| Formula | Symmetry | Case | measured | Functional | Remark | Mean atomic volume [Å^3/atom] |
|---|---|---|---|---|---|---|
| SiSSe | No. 156 | - | - | PBE+D3(BJ) | - | 19.3 |
| CdSn5O6 | No. 8 | -0.75% uniaxial strain along [100] | - | PBE+D3(BJ) | - | 17.3 |
| SrTiO3 | No. 38 | +1.5% uniaxial strain along [001] | unstrained SrTiO3 (Pm-3m): volume 11.85 Å³/atom (diffraction) | PET-MAD-S 1.6 (machine-learned potential) | - | 12.1 |
| Fe5Co4Ni | R-3m | +0.75% biaxial strain in the (0001) plane | - | MACE-MPA-0 (machine-learned potential) | - | 11.8 |
| NiTaNbMo3 | No. 35 | - | - | GGA-PBEsol | - | 15.3 |
| silver subfluoride (Ag2F) | P-3m1 | - | volume 14.56 Å³/atom (diffraction) | revPBE+D3(BJ) | - | 14.6 |
| RuNi2Cd | No. 225 | - | - | SCAN | doubtful | 13.5 |
| CuCdS2 | No. 115 | at 2 GPa | - | RPBE | - | 21.8 |
| LaV2BiO6 | R32 | - | - | PET-OMat-S (machine-learned potential) | - | 12.5 |
| CsAu | No. 221 | -2.25% uniaxial strain along [111] | unstrained CsAu (Pm-3m): volume 38.71 Å³/atom (diffraction) | PET-OMAD-S (machine-learned potential) | - | 35.5 |
| PtNiGeSi | Pmn21 | +2.25% biaxial strain in the (100) plane | - | MACE-MPA-0 (machine-learned potential) | - | 14.8 |
| InGaN2 | No. 160 | - | - | MACE-MPA-0 (machine-learned potential) | - | 13.8 |
| romarchite (SnO) | - | - | volume 18.13 Å³/atom (296 K, diffraction) | rev-vdW-DF2 | - | 17.9 |
| Sn4PbGeS6 | No. 12 | - | - | PET-OMAD-S (machine-learned potential) | - | 23.2 |
| BaAgBi | P63/mmc | at 0.5 GPa | BaAgBi (P63/mmc) at ambient pressure: volume 32.17 Å³/atom (293 K, diffraction) | GGA-PBEsol | - | 31.6 |
| SnGe7Si2 | No. 160 | +2.25% biaxial strain in the (0001) plane | - | GFN1-xTB (tight binding) | - | 25.3 |